Compound, Space group, System, experimental value, Theory, Remark, Result
monoclinic Cu2GeS3, -, on the r2SCAN structure, band gap = 1.59 eV (exciton photoluminescence), mBJ, -, theoretical E_g^dir 0.71 eV
ThOSe, "P4/nmm, no. 129", -, "a = 4.038, c = 7.03 Å (PbFCl type)", optB88-vdW, -, a-axis lattice constant 4.044 angstrom; cell length c 7.099 angstrom
half-Heusler TiNiSn, "F-43m, no. 216", -, -, DFT (LDA), -, elastic tensor component C33 263 GPa; elastic tensor component C44 74.0 GPa; elastic tensor component C66 74.0 GPa
hcp Hf, P63/mmc, -, "shear modulus = 55.8 GPa (polycrystal average from elastic constants), Young's modulus = 138 GPa (hexagonal, 298 K), Poisson's ratio = 0.26 (hcp, 298 K), C11 = 181 GPa (hcp, single crystal), C12 = 77.2 GPa (single crystal, 300 K), C13 = 66 GPa (experimental value quoted from Landolt-Börnstein)", AM05, -, aggregate shear modulus 57.5 GPa; aggregate Young's modulus 148 GPa; isotropic Poisson's ratio 0.285; elastic tensor component C11 191 GPa; elastic tensor component C12 74.4 GPa; elastic tensor component C13 72.7 GPa
BeAl2O4, "Pnma, no. 62", -, volume = 8.14 Å³/atom (diffraction), DFT-r2SCAN, -, mean atomic volume 8.1 Å³/atom
LiZnP, "F-43m, no. 216", on the r2SCAN structure, band gap = 2.04 eV (direct), DFT-HSE06, -, theoretical band gap E_g 1.89 eV
zincochromite (ZnCr2O4), -, -, -, DFT-PBE, -, ε_inf 6.05
rock-salt NbC, Fm-3m, -, -, vdW-DF3-opt2, "the same as its TO mode, since it is a metal in this method", longitudinal-optical (LO) phonon frequency at the Brillouin zone center 532 cm⁻¹
A15 Nb3Al, Pm-3n, -, -, r2SCAN0, -, magnetic moment per atom 0.53 Bohr magnetons per atom
Na2CdGe2S6, "Cc, no. 9", -, "volume = 23.93 Å³/atom (293 K, diffraction)", PBE+D3, -, mean atomic volume 23.6 Å³/atom
SbSeI, Pnma, -, "a = 8.708, b = 4.131, c = 10.422 Å (on the paper's own axes)", rev-vdW-DF2, -, a-axis lattice constant 8.742 angstrom; b 4.146 angstrom; cell length c 10.542 angstrom
CaPtO3, Cmcm, -, -, optB86b-vdW, -, aggregate shear modulus 75.1 GPa; aggregate Young's modulus 195 GPa; isotropic Poisson's ratio 0.298; elastic tensor component C11 347 GPa; elastic tensor component C12 97.4 GPa; elastic tensor component C13 66.9 GPa
K3SmAs2S8, C2/c, -, -, r2SCAN+D4, -, a-axis lattice constant 10.391 angstrom; b 18.739 angstrom; cell length c 8.804 angstrom; beta 116.69 degrees
ZrSiS, P4/nmm, -, "bulk modulus = 141 GPa (tetragonal PbFCl-type, high-pressure synchrotron XRD)", HSE06+D3, -, compression modulus 155 GPa
elpasolite Cs2AgBiCl6, -, -, band gap = 2.77 eV (double perovskite), PBE0, -, theoretical band gap E_g 3.58 eV
Ba3Zr2S7, "P4_2/mnm, no. 136", -, "volume = 26.32 Å³/atom (153 K, diffraction)", r2SCANh, -, mean atomic volume 26.8 Å³/atom
Ta2NiS5, "Cmcm, no. 63", -, -, vdW-DF3-opt2, -, mean atomic volume 19.3 Å³/atom
Cd4As2I3, "Pa-3, no. 205", -, volume = 30.46 Å³/atom (diffraction), optB88-vdW, -, mean atomic volume 31.8 Å³/atom
Mg7Si4O14(OH)2, "C2, no. 5", -, -, HSE06+D3, -, a-axis lattice constant 10.101 angstrom; b 11.498 angstrom; cell length c 5.621 angstrom; beta 126.45 degrees
LiNiPO4, Pnma, -, "a = 10.032, b = 5.852, c = 4.678 Å (olivine, powder XRD, on the paper's own axes)", HSE06+D3, D3 may have made this false, a-axis lattice constant 9.966 angstrom; b 5.799 angstrom; cell length c 4.633 angstrom
wurtzite GaN, P63mc, -, "shear modulus = 121 GPa (hexagonal, Voigt average of measured single-crystal stiffnesses), Young's modulus = 305 GPa (hexagonal, Voigt average of measured single-crystal stiffnesses), Poisson's ratio = 0.23 (biaxial strain, survey of literature data, x-ray lattice strain), C11 = 390 GPa (wurtzite), C12 = 145 GPa (298 K), C13 = 106 GPa (wurtzite, single crystal, bulk)", SCAN, -, aggregate shear modulus 118 GPa; aggregate Young's modulus 296 GPa; isotropic Poisson's ratio 0.257; elastic tensor component C11 373 GPa; elastic tensor component C12 142 GPa; elastic tensor component C13 94.9 GPa
C15 ScAl2, -, -, formation enthalpy = -141.6 kJ/mol (reaction calorimetry), optB88-vdW, -, ΔE_f -0.51 eV atom⁻¹
hexagonal YMnO3, "P6_3cm, no. 185", -, "a = 6.135, c = 11.414 Å (hexagonal, single crystal, 298 K, single-crystal X-ray diffraction)", r2SCAN+rVV10, -, a-axis lattice constant 6.093 angstrom; cell length c 11.431 angstrom
tetrahedrite Cu12Sb4S13, -, -, "formation enthalpy = -929.8 kJ/mol (powder, 298 K, EMF with a Cu+ solid electrolyte)", LAK, -, ΔE_f -0.36 eV atom⁻¹